When Ge6 S1 Se1 Te4 [#1] is calculated with HSE, the calculated widest gap near the Fermi level is 0.612 eV and the calculated gap between filled and empty levels is 0.612 eV.
We ran r²SCAN on a substitutional Re impurity at the Ta site (Re_Ta) (3-fold site) in Ba5 O15 Ta4 [#164] (1 in 4) and found that its calculated widest gap near the Fermi level is 2.280 eV and its calculated gap between filled and empty levels is 0.000 eV. Measurements on undoped Ba5 O15 Ta4 (P-3m1) find a band gap of 3.98 eV (powder, UV-vis diffuse reflectance).
We ran HSE on a neutral Ti vacancy (V_Ti) in Hf1 Mg1 O7 Ti2 [#5] (33-atom cell) and found that its calculated widest gap near the Fermi level is 2.377 eV, its calculated gap between filled and empty levels is 2.377 eV, its net spin moment of the cell is 4 μB and its largest spin moment on one atom is 0.897 μB.
We ran HISS on LiNbO3-type ZnGeO3 [R3c] and found that its calculated widest gap near the Fermi level is 4.786 eV and its calculated gap between filled and empty levels is 4.786 eV.
When Cl6 K2 Li1 Sc1 [#87] is calculated with RS-DDH, the calculated widest gap near the Fermi level is 7.077 eV and the calculated gap between filled and empty levels is 7.077 eV.
When a substitutional Pb impurity at the Sc site (Pb_Sc) in Cs1 S2 Sc1 [#166] (1 in 7) is calculated with DSH, the calculated widest gap near the Fermi level is 1.688 eV, the calculated gap between filled and empty levels is 1.039 eV, the net spin moment of the cell is 1 μB and the largest spin moment on one atom is 0.177 μB.
We ran HSE on a neutral S vacancy (V_S) in Ba1 S1 [#166] (under +0.8% of biaxial strain in the (111) plane, 32-atom cell) (remark: doubtful: the run may have ended in a false, metastable or unconverged electronic or spin state) and found that its calculated widest gap near the Fermi level is 1.683 eV, its net spin moment of the cell is 2 μB and its largest spin moment on one atom is 0.021 μB. In experiments on undoped Ba1 S1 (Fm-3m), the optical gap is 3.88 eV (at an unstated temperature).
When a neutral P vacancy (V_P) (site 2 of 2) in Al3 Ga2 P2 Sb3 [#160] (40-atom cell) is calculated with HSE, the calculated widest gap near the Fermi level is 0.257 eV and the calculated gap between filled and empty levels is 0.000 eV.
We ran HSE on a substitutional Mg impurity at the Na site (Mg_Na) in cubic NaO₃Cl (1 in 8) and found that its calculated widest gap near the Fermi level is 5.365 eV, its calculated gap between filled and empty levels is 0.441 eV, its net spin moment of the cell is 1 μB and its largest spin moment on one atom is 0.081 μB.
We ran DFT-LDA on a two-dimensional structure of Br6 Cu2 Sn1 and found that its calculated widest gap near the Fermi level is 2.651 eV and its calculated gap between filled and empty levels is 0.322 eV.
We ran GGA-PBEsol on a substitutional Bi impurity at the Te site (Bi_Te) in a sheet of Mo1 Se1 Te1 (1 in 12) and found that its calculated widest gap near the Fermi level is 0.938 eV and its calculated gap between filled and empty levels is 0.000 eV.
We ran MS1 on 4H-SnS₂ [#186] and found that its calculated widest gap near the Fermi level is 1.702 eV and its calculated gap between filled and empty levels is 1.702 eV. When it is measured, the band gap is 2.22 eV (4-layer polytype, optical absorption).
When a substitutional Se impurity at the P site (Se_P) in B4 N3 P1 [#38] (1 in 8) is calculated with AM05, the calculated widest gap near the Fermi level is 0.317 eV and the calculated gap between filled and empty levels is 0.000 eV.
We ran HSE on a substitutional Pb impurity at the Sn site (Pb_Sn) in Br6 K2 Sn1 Sr1 [#146] (1 in 4) and found that its calculated widest gap near the Fermi level is 4.183 eV and its calculated gap between filled and empty levels is 4.183 eV.
When a substitutional Ga impurity at the Mo site (Ga_Mo) in scheelite-type BaMoO₄ [#88] (12.5% Ga) is calculated with HSE, the calculated widest gap near the Fermi level is 2.814 eV, the calculated gap between filled and empty levels is 0.820 eV, the net spin moment of the cell is 3 μB and the largest spin moment on one atom is 0.652 μB. Experimentally, undoped BaMoO4 (scheelite, I41/a) has an optical gap of 4.47 eV (powder, ball-milled 30 min at 850 rpm, crystallite size 27 nm, UV-Vis absorption).
We ran HSE on wolframite-type ScNbO₄ and found that its calculated widest gap near the Fermi level is 5.136 eV and its calculated gap between filled and empty levels is 5.136 eV. In the lab, ScNbO4 (P2/c) shows a band gap of 4.8 eV (monoclinic wolframite-type, powder, UV-vis diffuse reflectance).